Computed values

[r2SCAN] beta-molybdenum monoboride (space group No. 63): electron-phonon coupling constant λ = 0.582, 300 K electron mean free path = 6.450 nm
[r2SCAN] MgCu2-type ZrZn₂ (remark: doubtful: the k-mesh, or the interpolation on it, may be too coarse): electron-phonon coupling constant λ = 0.959
[r2SCAN] β-LiAl (space group Fd-3m), at 5 GPa: electron-phonon coupling constant λ = 0.193, 300 K electron mean free path = 17.63 nm
[PBEsol] LaMg3 (space group Fm-3m): electron-phonon coupling constant λ = 0.298, 300 K electron mean free path = 8.112 nm
[r2SCAN] cubic Al1 Cu2 Ru1 (space group No. 216): electron-phonon coupling constant λ = 0.161, 300 K electron mean free path = 16.77 nm
[r2SCAN] B2 CuPd: electron-phonon coupling constant λ = 0.096, 300 K electron mean free path = 34.92 nm
[PBEsol] tetragonal Mo3 Ti1 (space group No. 123) (remark: doubtful: the k-mesh, or the interpolation on it, may be too coarse): electron-phonon coupling constant λ = 0.372
[PBEsol] orthorhombic Al1 As1 Ga1 N1 (space group No. 25) (remark: doubtful): electron-phonon coupling constant λ = 0.386, 300 K electron mean free path = 8.342 nm
[PBEsol] B1 scandium monosulfide (remark: doubtful): electron-phonon coupling constant λ = 0.781 [experiment: electron–phonon coupling constant = 0.61 (rocksalt, ceramic, by McMillan's formula, specific heat with McMillan formula)]
[r2SCAN] face-centered cubic platinum, +4.5% axial strain along [110] at fixed cross-section: electron-phonon coupling constant λ = 0.904, 300 K electron mean free path = 4.061 nm [experiment: unstrained Pt (Fm-3m): electron–phonon coupling constant = 0.6 (empirical, from tunnelling, Tc and specific heat)]
[r2SCAN] body-centered cubic vanadium, at 16 gigapascals (remark: doubtful): electron-phonon coupling constant λ = 1.692 [experiment: V (Im-3m) at ambient pressure: electron–phonon coupling constant = 0.59 (empirical value)]
[PBEsol] cubic yttrium phosphide (YP) (space group No. 225): electron-phonon coupling constant λ = 0.107, 300 K electron mean free path = 30.43 nm
[r2SCAN] purple plague (AuAl₂), at 10 gigapascals: electron-phonon coupling constant λ = 0.318, 300 K electron mean free path = 20.41 nm
[r2SCAN] rock salt tin arsenide, at 3 gigapascals: electron-phonon coupling constant λ = 0.455, 300 K electron mean free path = 13.06 nm [experiment: SnAs (Fm-3m) at ambient pressure: electron–phonon coupling constant = 0.62 (by McMillan's formula, from transport and heat capacity measurements)]
[PBEsol] RuO2 (space group P42/mnm), +2.25% uniaxial strain along [110], other dimensions held: electron-phonon coupling constant λ = 1.406, 300 K electron mean free path = 4.070 nm
[PBEsol] cubic W2 Zr1 (space group No. 227), +0.5% biaxial strain parallel to (110): electron-phonon coupling constant λ = 0.218, 300 K electron mean free path = 13.98 nm
[r2SCAN] kotulskite (PdTe) (space group P63/mmc), at 3 GPa (remark: doubtful): electron-phonon coupling constant λ = 0.705 [experiment: PdTe (P63/mmc) at ambient pressure: electron–phonon coupling constant = 0.7 (polycrystal, by McMillan's formula, McMillan formula from Tc and a Debye temperature of 200 K)]
[PBEsol] cubic zirconium (Zr) (space group No. 225) (remark: doubtful): electron-phonon coupling constant λ = 1.300 [experiment: Zr (hcp, P63/mmc): electron–phonon coupling constant = 0.41 (by McMillan's formula, Coulomb pseudopotential taken as 0.13)]
[PBEsol] CrB-type scandium monosilicide (space group No. 63): electron-phonon coupling constant λ = 0.224, 300 K electron mean free path = 9.160 nm
[PBEsol] TiAgCuAl (space group P4mm) (remark: doubtful): electron-phonon coupling constant λ = 0.530
[PBEsol] rock salt zirconium nitride (space group No. 225): electron-phonon coupling constant λ = 0.692, 300 K electron mean free path = 6.076 nm [experiment: electron–phonon coupling constant = 0.67]
[r2SCAN] rock salt scandium antimonide (space group No. 225): electron-phonon coupling constant λ = 0.096, 300 K electron mean free path = 30.87 nm
[r2SCAN] CrB-type tungsten monoboride: electron-phonon coupling constant λ = 0.674, 300 K electron mean free path = 6.197 nm
[PBEsol] rock salt titanium nitride (space group No. 225): electron-phonon coupling constant λ = 0.671, 300 K electron mean free path = 4.358 nm
[r2SCAN] rock salt scandium phosphide (space group No. 225): electron-phonon coupling constant λ = 0.102, 300 K electron mean free path = 33.76 nm
[r2SCAN] AlB2-type MgB2 (space group P6/mmm), -1.5% uniaxial strain along [11-20], other dimensions held: electron-phonon coupling constant λ = 0.661, 300 K electron mean free path = 19.14 nm [experiment: unstrained MgB2 (P6/mmm): electron–phonon coupling constant = 0.9 (by McMillan's formula, from measured Tc and average phonon energy, mu* = 0.1 assumed)]
[r2SCAN] 3C-silver, at 4.5 gigapascals: electron-phonon coupling constant λ = 0.119, 300 K electron mean free path = 57.43 nm [experiment: Ag (Fm-3m) at ambient pressure: electron–phonon coupling constant = 0.1 (empirical, from tunnelling, Tc and specific heat)]
[PBEsol] cubic Mg1 Rh1 (space group No. 221), fixed RhAl cell: electron-phonon coupling constant λ = 0.156, 300 K electron mean free path = 20.93 nm
[PBEsol] Ga (space group Cmce): electron-phonon coupling constant λ = 0.439, 300 K electron mean free path = 12.76 nm [experiment: electron–phonon coupling constant = 0.4 (by McMillan's formula, from Tc and Debye temperature, mu* = 0.1)]
[r2SCAN] B2 AuZn (space group Pm-3m), at 20 GPa: electron-phonon coupling constant λ = 0.364, 300 K electron mean free path = 18.48 nm
[r2SCAN] face-centered cubic lithium metal: electron-phonon coupling constant λ = 0.372, 300 K electron mean free path = 11.86 nm [experiment: Li (phase not stated): electron–phonon coupling constant = 0.41 (empirical, from tunnelling, Tc and specific heat)]
[PBEsol] tetragonal Al2 Cu1 Ir1 (space group No. 123) (remark: doubtful): electron-phonon coupling constant λ = 0.618